First-principles data

PBEsol gives parawollastonite-type cadmium metasilicate a calculated minimum direct band gap of 2.68 eV. As measured, CdSiO3 (P21/c) has a band gap of 5.1 eV (powder, 10 K, synchrotron UV-VUV luminescence excitation edge). PBE+D3 gives Cs2ZnGe3S8 (P21/c) (remark: it relaxed far from the starting structure) an average volume per atom of 27 Å^3/atom. Measurements on it find a volume of 27.55 Å³/atom (293 K, diffraction). SCAN gives La4Cu6MnS10 (P-1) an average volume per atom of 19 Å^3/atom. In experiments on it, the volume is 19.36 Å³/atom (diffraction). r2SCAN0 gives Na6Si3OS8 (P21/c) a length of lattice vector a of 6.784 Å, a cell length b of 14.287 Å, a lattice parameter c of 17.446 Å and a beta of 112.15 deg. rev-vdW-DF2 gives cubic Y2O3 (Ia-3) a formation energy per atom of -3.8 eV atom⁻¹. When Y2O3 (Ia-3) is measured, the formation enthalpy is -1906.7 kJ/mol. r2SCANh gives monoclinic TaNi3 a Ni spin magnetic moment ms of 0.00 Bohr magnetons. PBE0 predicts that pseudobrookite magnesium dititanate has a calculated minimum direct band gap of 5.34 eV. When MgTi2O5 (Cmcm) is measured, the band gap is 3.6 eV (298 K). optB88-vdW, Reuss's bound, as under hydrostatic pressure predicts that A-type lanthanum sesquioxide has a bulk modulus K of 114 GPa. Measurements on La2O3 (P-3m1) find a bulk modulus of 102 GPa (powder, high-pressure X-ray diffraction).